Formula  Space group  Theory  Calculated band gap [eV]  experiment
Sr₂PbO₄  Pbam, no. 55  HSE06@PBE  2.6  band gap 1.75 eV (orthorhombic Pbam, powder, 300 K, UV-Vis diffuse reflectance)